Formula; Space group; System; Theory; Remark; Result; observed
Ge2Ni6Si; P-62m; -; DFT (r2SCAN); -; electronic DOS in a window of about ±0.2 eV centered on the Fermi energy 0.297 states/eV per atom; -
Rh2Sb; Fm-3m; -; LAK; -; mean atomic volume 19 Å³/atom; Rh2Sb (Pnma): volume 15.89 Å³/atom (diffraction)
Cu2GaZn4; I4/mmm; -; PET-OMat-S (machine-learned potential); -; "G_VRH 19.57 GPa; Hill-averaged Young's modulus 54.08 GPa; elastic stiffness constant C11 77.86 GPa; elastic stiffness constant C12 73.16 GPa; elastic stiffness constant C13 71.82 GPa; elastic stiffness constant C33 105.3 GPa"; -
Al7As2Sb5; R3m; -1% uniaxial strain along [11-20]; PET-OMAD-S (machine-learned potential); -; lowest ω_opt(Γ) (< 0 if imaginary) 30.47 cm-1; -
MoO12Tl6; R-3; -; revPBE0; -; calculated lowest direct band-gap energy E_dir 2.214 eV; -
CsCl-type AlIr; -; uniaxially strained by -2.25% along [001], zero transverse strain; r2SCAN-L; -; "electronic DOS in a window of about ±0.2 eV centered on the Fermi energy 0.331 states/eV per atom; mean magnitude of the group velocity on the Fermi surface 3.293 10⁵ m/s; strain energy 9.246 meV atom⁻¹; uniaxial stress σ (positive in tension) -9.345 GPa"; -
C3Ti2WZr3; P3m1; -; DFT (PBEsol); -; electronic DOS in a window of about ±0.2 eV centered on the Fermi energy 0.810 states/eV per atom; -
BCK; P63/mmc; -; PET-MAD-S 1.6 (machine-learned potential); -; "elastic stiffness constant C44 55.29 GPa; Poisson's ratio (Hill) 0.152; vL (polycrystal) 9.537 km/s; aggregate shear-wave velocity VS 6.109 km/s; Debye temperature (elastic) 887.7 K"; -
CaNb2O6; C2/m; +1% isotropic strain within the (001) plane; HSEsol; -; "calculated lowest direct band-gap energy E_dir 5.289 eV; strain energy 1.982 meV atom⁻¹; half-trace of the in-plane stress tensor (compression negative) 2.352 GPa"; -
As2O8PtSr; C2/m; -; DFT (PBEsol); -; bulk modulus K 64 GPa; -
rocksalt CsF; -; under uniaxial strain of +1.6% in the [001] direction; DFT (r2SCAN); -; mean atomic volume 27 Å³/atom; unstrained CsF (Fm-3m): volume 27.11 Å³/atom (diffraction)
AgAlS2; P3m1; -; DFT (LDA); -; mean atomic volume 17 Å³/atom; volume 18.14 Å³/atom (diffraction)
Cl6PbRb2; P-3m1; cell parameters taken from Cs2PbCl6; hybrid DFT (HSE06); without LO-TO splitting; maximum zone-center phonon frequency (no LO-TO splitting) 274 cm-1; -
Ca2HgPb; Fm-3m; -; TPSS; -; formation energy per atom -0.6 eV/atom; -
HfZr2S6; P-31m; -; r2SCAN+D3(BJ); -; ω_max(Γ) of the simulation cell 328.8 cm-1; -
BiCsF6Rb2; R3; -; hybrid DFT (HSE06); -; calculated bandgap energy 6.2 eV; -
BGa3NP3; Amm2; -; PET-OMAD-S (machine-learned potential); -; Debye temperature (elastic) 524.4 K; -
NbRbSe3; Cmc21; -; SCAN; doubtful: the gap is so narrow that the bands may be crossed or inverted; calculated bandgap energy 0.1 eV; -
C2LaPt; Amm2; -; DFT (PBEsol); without LO-TO splitting; maximum zone-center phonon frequency (no LO-TO splitting) 1336 cm-1; -
Ag3AuSe2; R32; under uniaxial strain of +1% in the [11-20] direction; DFT (r2SCAN); -; "lattice constant a 7.355 Å; unit-cell edge length c 8.509 Å; theoretical density 8.408 g/cm3; average nearest-neighbor distance ⟨dNN⟩ 2.641 Å; minimum distance from Au to its nearest neighbors 2.475 Å; first-shell Au bond distance (max.) 2.475 Å"; unstrained Ag3AuSe2 (fischesserite, I4132): density 9.05 g/cm³ (calculated from X-ray cell)
Br2CsFGe; P21/m; -; hybrid DFT (HSE06); -; formation energy per atom -1.6 eV/atom; -
SrTa2S5O; Cm; -1% uniaxial strain along [001]; DFT (PBEsol); doubtful; low-frequency dielectric constant 30; -
O2Sn; P42/nmc; -; DFT (PBEsol); -; mean atomic volume 11 Å³/atom; O2Sn (P42/mnm): volume 11.97 Å³/atom (diffraction)
Ga2La; I41/amd; -; PET-MAD-S 1.6 (machine-learned potential); -; mean atomic volume 24 Å³/atom; Ga2La (P6/mmm): volume 23.79 Å³/atom (diffraction)
Nb2Ti2CN2; Imm2; on the lattice of Nb2Mo2CN2; DFT (r2SCAN); -; bulk resistivity at room temperature 47 μΩ·cm; -
CuGe2La2Pd; P-6m2; -; LAK; -; electronic DOS in a window of about ±0.2 eV centered on the Fermi energy 0.472 states/eV per atom; -
beta-OPb; Pbcm; +0.5% isotropic strain within the (100) plane; DFT (LDA); -; lowest ω_opt(Γ) (< 0 if imaginary) 56.65 cm-1; -
PtAg; P63/mmc; -; DFT (r2SCAN); -; "electronic DOS in a window of about ±0.2 eV centered on the Fermi energy 0.386 states/eV per atom; mean magnitude of the group velocity on the Fermi surface 8.945 10⁵ m/s; direction-averaged ωp 7.073 eV; intraband plasma energy for polarisation parallel to the basal plane 7.789 eV; intraband plasma energy for polarisation parallel to the c axis 5.362 eV; orientation-averaged ρλ product 8.874 10⁻¹⁶ Ω m²"; -
Cd3S4Te2Zn3; P3m1; -; PET-OMat-S (machine-learned potential); -; "elastic stiffness constant C44 15.93 GPa; Poisson's ratio (Hill) 0.327; vL (polycrystal) 3.949 km/s; aggregate shear-wave velocity VS 2.001 km/s; Debye temperature (elastic) 224.8 K"; -
AlGa4Sb5; Imm2; -; DFT (r2SCAN); -; mean atomic volume 29 Å³/atom; -
Ir2Nb; I4/mmm; -; r2SCAN+SOC; -; formation energy per atom -0.2 eV/atom; -
Ca5STe4; I-4m2; -; DFT (PBEsol); -; electron effective mass m* 0.35 m0; -